Calculated properties

Ni$_{5}$Pt$_{2}$ (C2/m), (31-1) slab by r2SCAN (remark: on (31−1), next to Ni and Pt) -> H$_{2}$ dissociation barrier relative to the adsorbed molecule at the r2SCAN level 0.08 eV, dissociative chemisorption energy of H$_{2}$ with fragments on neighbouring sites at the r²SCAN level -0.86 eV, energy of the H$_{2}$ dissociation transition state with the r2SCAN functional -0.20 eV
Zr2Ta3Ga2Ge2 (P21/c), (100) surface by r2SCAN -> E$_{vac}$ − E$_{F}$ 4.72 eV
Mn$_{2}$RuV$_{3}$ (P-3m1) by r2SCAN -> formation energy from the elements -0.25 eV atom⁻¹
Al$_{2}$O$_{6}$W (P-31m) by HSE06 -> cell volume per atom 9.2 Å³ per atom
β-AlNi, (211) slab, treated as non-magnetic by r2SCAN -> surface energy γ 2.07 J/m²
Al$_{8}$In$_{3}$P$_{12}$Sb (P1) by r2SCAN -> ε$_{∞}$ (r2SCAN) 9.74
monoclinic Li2SnO3 (C2/c) by HSE06 -> calculated energy gap 5.10 eV
Al$_{2}$Hf$_{3}$N (P4$_{1}$32), (211) slab by r2SCAN -> surface energy γ 2.06 J/m²
ordered Cd$_{0.75}$Zn$_{0.25}$S (I-42m) by HSE06 -> cell volume per atom 24.0 Å³ per atom
BiNNd$_{2}$ (P4/nmm) by r2SCAN+rVV10 -> bulk modulus 69 GPa
IrPd$_{8}$Se$_{15}$ (P1) by r2SCAN+rVV10 -> calculated energy gap 0.00 eV
C$_{2}$O$_{12}$P$_{2}$Sn$_{4}$ (P2$_{1}$/c) by the study of doping limits (r2SCAN, against HSE06's band edges) -> E$_{C}$ − E$_{F}$ at the n-type doping limit 0.86 eV
F$_{24}$In$_{7}$NaSi$_{4}$ (P-43m) by PBE0 -> crystallographic density D$_{x}$ 3.74 g/cm3, formation energy with respect to competing phases 24 meV atom⁻¹
GaGdGe (P3m1) by r2SCAN -> modulus of elasticity in shear 50 GPa, elastic modulus 123 GPa
GeHg$_{2}$Se$_{4}$ (I-4) by r2SCAN+rVV10 -> cell volume per atom 26.4 Å³ per atom; vs experimental value: volume = 25.87 Å³/atom (150 K, diffraction)
TiNbN2 (P4/mmm), dilute Te solute by r2SCAN -> solution energy of Te on the N site 6.12 eV, N-site substitutional solution enthalpy of Te at solute saturation 6.74 eV, Te_N defect relaxation volume ΔV$_{rel}$ 21.2 Å^3
GeO (P212121) by r2SCAN -> crystallographic density D$_{x}$ 4.77 g/cm3, formation energy with respect to competing phases 190 meV atom⁻¹, cohesive energy per atom 4.53 eV atom⁻¹
Hg$_{12}$Li (Im-3) by r2SCAN+rVV10 -> proportion of the equilibrium crystal habit covered by {100} faces 0.0 %
Nb$_{4}$Ta$_{4}$Ti (I4/mmm) by r2SCAN+rVV10 -> bulk modulus 180 GPa
BeMgP$_{4}$Sn$_{2}$ (I-4) by r2SCAN+rVV10 -> bulk modulus 72 GPa
Pt2Sn3 (P63/mmc), (10-10) surface, slab: large by RPBE -> O adsorption energy (RPBE) 1.31 eV, energy of adsorption of CO (GGA-RPBE) -0.59 eV, RPBE adsorption energy of O relative to that of CO 1.894 eV
Tl2ErCl5 (Pnma), (111) surface by r2SCAN+rVV10 (remark: perhaps lowered by a distortion) -> surface energy γ 0.34 J/m²
InGe6Se8 (R-3) by r2SCAN+rVV10 -> barrier height for layer gliding 8.66 meV/Å², sliding energy barrier (higher value if there are two interlayer gaps) 8.66 meV/Å²
Al$_{18}$Mn$_{8}$Ni$_{9}$Ti (C2/m), (11-1) slab by r2SCAN -> surface energy γ 1.62 J/m²